First-principles data

DFT (r2SCAN) predicts that MgLiVO$_{4}$ [Cmcm, #63] (at 5 GPa) (remark: without LO-TO splitting) has a highest-frequency Γ mode without LO–TO splitting of 937 1/cm.

DFT (r2SCAN) gives lanthanum silver oxysulfide [Cmme, #67] (remark: without LO-TO splitting) a highest-frequency Γ mode without LO–TO splitting of 465 1/cm.

DFT-PBEsol gives K$_{2}$ThCu$_{2}$S$_{4}$ [C2/m, #12] (at 3 GPa) (remark: without LO-TO splitting) a highest-frequency Γ mode without LO–TO splitting of 323 1/cm.

DFT (r2SCAN) gives CdIn$_{2}$SnO$_{6}$ [R$\bar{3}$, #148] (remark: without LO-TO splitting) a highest-frequency Γ mode without LO–TO splitting of 663 1/cm.

As measured, Ga3P2Sb (alloy, F-43m) has a highest zone-centre phonon of 335 cm⁻¹ (film, Raman scattering). DFT-PBEsol gives Ga$_{3}$P$_{2}$Sb [P$\bar{4}$m2, #115] (lattice parameters set to Al$_{3}$P$_{2}$Sb values) (remark: without LO-TO splitting) a highest-frequency Γ mode without LO–TO splitting of 349 1/cm.

DFT (r2SCAN) predicts that cadmium peroxide [Pa$\bar{3}$, #205] (lattice parameters set to ZnO$_{2}$ values) (remark: without LO-TO splitting) has a highest-frequency Γ mode without LO–TO splitting of 1066 1/cm.

PET-OMAD-S (machine-learned potential) predicts that AuPt [P$\bar{6}$m2, #187] (remark: without LO-TO splitting) has a highest-frequency Γ mode without LO–TO splitting of 140 1/cm.

DFT (r2SCAN) gives GeSi$_{11}$ [P$\bar{4}$m2, #115] (remark: without LO-TO splitting) a highest-frequency Γ mode without LO–TO splitting of 514 1/cm.

HSEsol gives WPt$_{3}$In$_{2}$ [P4/mmm, #123] (remark: without LO-TO splitting) a highest-frequency Γ mode without LO–TO splitting of 168 1/cm.

DFT-PBEsol predicts that Ga$_{4}$NAs$_{2}$Bi [I$\bar{4}$2m, #121] (remark: without LO-TO splitting) has a highest-frequency Γ mode without LO–TO splitting of 519 1/cm.

MACE-MPA-0 (machine-learned potential) predicts that Co2C [Pnnm] (+2.4% uniaxial strain along [100]) (remark: without LO-TO splitting) has a highest-frequency Γ mode without LO–TO splitting of 500 1/cm.

DFT-PBEsol predicts that Mg$_{2}$ZnCdTe$_{4}$ [Pm, #6] (-1.2% (001) biaxial strain) (remark: without LO-TO splitting) has a highest-frequency Γ mode without LO–TO splitting of 267 1/cm.